Simulation summary

In experiments on unstrained MnAlGe (P4/nmm), the ordered moment is 1.4 μB (powder, for Mn, neutron diffraction). At the r²SCAN level, Cu2Sb-type manganese aluminum germanide ((001) in-plane biaxial strain of -2.25%, no out-of-plane cell relaxation) shows a DOS within ~0.2 eV of E<sub>F</sub> of 0.296 states/eV per atom, a DOS spin polarization near E<sub>F</sub> of 28.36 % and a largest local magnetic moment (spin contribution) of 2.202 μ_B. At the HSE06 level, MgTaCo<sub>2</sub> in Fm-3m shows a DOS within ~0.2 eV of E<sub>F</sub> of 0.448 states/eV per atom, a DOS spin polarization near E<sub>F</sub> of 8.14 % and a largest local magnetic moment (spin contribution) of 1.275 μ_B. According to LDA, WFeNi<sub>6</sub> in P4/mmm has a DOS within ~0.2 eV of E<sub>F</sub> of 1.264 states/eV per atom, a DOS spin polarization near E<sub>F</sub> of -44.14 % and a largest local magnetic moment (spin contribution) of 2.805 μ_B. According to rMS-RPBEl, SrPd<sub>2</sub>In in Pmma has a DOS within ~0.2 eV of E<sub>F</sub> of 0.406 states/eV per atom. At the GGA-PBEsol level, Ti<sub>5</sub>W<sub>4</sub>Al in P4/mmm shows a DOS within ~0.2 eV of E<sub>F</sub> of 1.215 states/eV per atom, a G<sub>Hill</sub> of 51.20 GPa, an E<sub>VRH</sub> of 140.2 GPa, a C<sub>11</sub> of 242.5 GPa, a C<sub>12</sub> of 155.5 GPa and a C<sub>13</sub> of 142.8 GPa. According to r²SCAN, Ba<sub>5</sub>AuZn<sub>4</sub> in P4/mmm (uniaxial strain ∥ [100]: -1.5%) has a DOS within ~0.2 eV of E<sub>F</sub> of 0.849 states/eV per atom, an energy difference ΔE with respect to the unstrained lattice of 0.868 meV per atom and a stress along the uniaxial loading direction (positive for tension) of -0.591 GPa. At the GGA-PBEsol level, Nb<sub>5</sub>Pt<sub>3</sub> in P-4m2 shows a DOS within ~0.2 eV of E<sub>F</sub> of 1.198 states/eV per atom. At the r²SCAN level, Ba<sub>2</sub>PdIn<sub>7</sub> in P-4m2 (remark: doubtful) shows a DOS within ~0.2 eV of E<sub>F</sub> of 0.373 states/eV per atom. At the LDA level, Y<sub>2</sub>P in P4/nmm shows a DOS within ~0.2 eV of E<sub>F</sub> of 0.734 states/eV per atom. According to r2SCAN+D3(BJ), Ti<sub>2</sub>ZrMoC<sub>4</sub> in C2/m has a DOS within ~0.2 eV of E<sub>F</sub> of 0.325 states/eV per atom. At the mBEEF level, YLu<sub>2</sub>Cu<sub>3</sub> in P4/mmm (constrained to the YLu<sub>2</sub>Au<sub>3</sub> lattice) shows a DOS within ~0.2 eV of E<sub>F</sub> of 0.533 states/eV per atom. According to r²SCAN, Ba<sub>2</sub>AlO<sub>4</sub> in I4/mmm (constrained to the Ba<sub>2</sub>InO<sub>4</sub> lattice) has a DOS within ~0.2 eV of E<sub>F</sub> of 0.932 states/eV per atom. According to r²SCAN, Al<sub>3</sub>BiTe<sub>2</sub> in I4/mmm has a DOS within ~0.2 eV of E<sub>F</sub> of 0.295 states/eV per atom. According to r²SCAN, fluorite-type americium dioxide (remark: doubtful) has a DOS within ~0.2 eV of E<sub>F</sub> of 0.715 states/eV per atom, a ⟨v<sub>F</sub>⟩ of 2.442 10⁵ m/s and a DOS spin polarization near E<sub>F</sub> of 100 %. At the optB88-vdW+U level, Sn2HgSeTe2 in I4/mmm (on the lattice of Pb2HgSeTe2) shows a DOS within ~0.2 eV of E<sub>F</sub> of 0.243 states/eV per atom. According to GGA-PBEsol, epsilon-FeSi-type nickel monosilicide (under +3% shear between [001] and [110]) has a DOS within ~0.2 eV of E<sub>F</sub> of 0.332 states/eV per atom, an energy difference ΔE with respect to the unstrained lattice of 2.427 meV per atom and a shear component of the stress tensor of 2.162 GPa. According to PBEsol+SOC, Fe<sub>4</sub>CoAl<sub>5</sub> in P4/mmm has a DOS within ~0.2 eV of E<sub>F</sub> of 0.920 states/eV per atom, a largest local magnetic moment (spin contribution) of 0.712 μ_B and a largest magnitude of the atomic orbital moment μ<sub>L</sub> of 0.043 μ_B. At the HSE12s+SOC level, CaIn in Pm-3m (on the lattice of CaLi) shows a DOS within ~0.2 eV of E<sub>F</sub> of 0.441 states/eV per atom, a ⟨v<sub>F</sub>⟩ of 10.43 10⁵ m/s, a G<sub>Hill</sub> of 16.42 GPa, an E<sub>VRH</sub> of 38.35 GPa, a C<sub>11</sub> of 32.16 GPa and a C<sub>12</sub> of 12.76 GPa. At the MS2 level, AgPd<sub>2</sub>Sn<sub>4</sub> in R-3m (remark: doubtful) shows a DOS within ~0.2 eV of E<sub>F</sub> of 0.353 states/eV per atom. According to vdW-DF, HfMoS<sub>2</sub>Te<sub>2</sub> in P3m1 (remark: doubtful: the average over energy may be far from the value at the Fermi level itself, and can even change the other way) has a DOS within ~0.2 eV of E<sub>F</sub> of 0.347 states/eV per atom. At the WC level, Ti3Co2Au3 in P-62m (+3.38% shear strain between [11-20] and [0001]) shows a DOS within ~0.2 eV of E<sub>F</sub> of 0.755 states/eV per atom. According to GGA-PBEsol, MgYPd in P6<sub>3</sub>/mmc has a DOS within ~0.2 eV of E<sub>F</sub> of 0.755 states/eV per atom and a relative energy E<sub>rel</sub> (reference: P-62m structure) of 81.27 meV per atom. According to r²SCAN, HfTiMoCo in P4mm has a DOS within ~0.2 eV of E<sub>F</sub> of 0.804 states/eV per atom, a ⟨v<sub>F</sub>⟩ of 3.685 10⁵ m/s and a DOS spin polarization near E<sub>F</sub> of -1.31 %. According to EV93, TiV<sub>2</sub>CrC<sub>4</sub> in R3m (constrained to the ZrV<sub>2</sub>CrC<sub>4</sub> lattice) has a DOS within ~0.2 eV of E<sub>F</sub> of 0.498 states/eV per atom, a DOS spin polarization near E<sub>F</sub> of 11.51 % and a largest local magnetic moment (spin contribution) of 1.826 μ_B. According to GGA-PBEsol, RuFe<sub>3</sub>Zn<sub>4</sub> in P4/mmm has a DOS within ~0.2 eV of E<sub>F</sub> of 0.725 states/eV per atom, a DOS spin polarization near E<sub>F</sub> of -53.14 % and a largest local magnetic moment (spin contribution) of 2.408 μ_B. At the HSE06 level, GeBi<sub>2</sub>Se<sub>2</sub>Te<sub>2</sub> in R-3m (external pressure of 4 GPa) shows a DOS within ~0.2 eV of E<sub>F</sub> of 0.396 states/eV per atom. According to GGA-PBEsol, CeAuOS in Cmme (under +5.4% shear between [010] and [001]) (remark: doubtful) has a DOS within ~0.2 eV of E<sub>F</sub> of 1.759 states/eV per atom. According to PBEsol+SOC, EuPt5 in P6/mmm (remark: doubtful) has a DOS within ~0.2 eV of E<sub>F</sub> of 1.647 states/eV per atom. According to GGA-PBEsol, Ba2TiTaO6 in Fm-3m has a DOS within ~0.2 eV of E<sub>F</sub> of 0.208 states/eV per atom, a G<sub>Hill</sub> of 107.6 GPa, an E<sub>VRH</sub> of 269.4 GPa, a ν<sub>VRH</sub> of 0.252, a polycrystalline longitudinal sound velocity of 6.527 km/s and an isotropic aggregate V<sub>S</sub> of 3.758 km/s. According to r²SCAN, SrCaN4 in C2 (at 2 GPa) has a DOS within ~0.2 eV of E<sub>F</sub> of 0.422 states/eV per atom. At the TM level, Fe<sub>2</sub>ZnSi in P4/mmm (+4.5% strain along [001], no Poisson relaxation) shows a DOS within ~0.2 eV of E<sub>F</sub> of 0.957 states/eV per atom, a ⟨v<sub>F</sub>⟩ of 2.642 10⁵ m/s, a DOS spin polarization near E<sub>F</sub> of -67.87 %, a largest local magnetic moment (spin contribution) of 0.766 μ_B, an energy difference ΔE with respect to the unstrained lattice of 17.60 meV per atom and a stress along the uniaxial loading direction (positive for tension) of 10.86 GPa. At the GGA-PBEsol level, In2CoSn in P63/mmc (remark: doubtful) shows a DOS within ~0.2 eV of E<sub>F</sub> of 0.736 states/eV per atom and a largest local magnetic moment (spin contribution) of 0.640 μ_B.